First-principles data

| Crystal | Space group | System | Method | Remark | Result | measured |
|---|---|---|---|---|---|---|
| HfMoN2 | P-6m2 | - | DFT-PBEsol | - | energy of formation -1.1 eV per atom | - |
| trigonal Ga2AlN3 | P3m1, No. 156 | +1% biaxial strain parallel to (0001) | HSEsol | - | calculated smallest direct gap 3.526 eV | Ga2AlN3 (alloy, P63mc): band gap = 4.09 eV (film, photoluminescence peak) |
| A-type yttrium(III) oxide | P-3m1, No. 164 | - | DFT-r2SCAN | - | mean electron mass 0.79 electron masses | - |
| orthorhombic TaVN2 | Pmm2, No. 25 | - | MACE-MPA-0 (machine-learned potential) | - | lowest optical phonon at the zone centre (negative if imaginary) 136.6 cm⁻¹ | - |
| SiGe | P3m1 | +3.6% uniaxial strain along [11-20] | SCAN | - | energy relative to the unstrained cell 13.05 meV/atom; uniaxial stress, positive in tension 5.384 GPa | - |
| monoclinic ScGaO3 | C2/m, No. 12 | - | DFT-PBEsol | without LO-TO splitting | top optical phonon 723 cm⁻¹ | - |
| Cd2Ta2O7 | Fd-3m | +4.5% biaxial strain in the (110) plane, other dimensions held | DFT-PBEsol | - | mean electron mass 0.29 electron masses | - |
| Ga2SeS | P63mc | +1.5% biaxial strain in the (0001) plane, other dimensions held | HSE06@PBE | - | calculated band gap 1.7 eV | - |